{"formula": "TbPO4", "sg": "I41/amd", "xc": "optB88-vdW", "ΔE_f [eV per atom]": -3.2, "experiment": "formation enthalpy -1969 kJ/mol, or -3.401 eV/atom (powder, 298.15 K, oxide-melt solution calorimetry)"}
{"formula": "cubic Rb2S", "xc": "MS2", "ΔE_f [eV per atom]": -1.1, "experiment": "formation enthalpy -83.2 kcal/mol (298 K)"}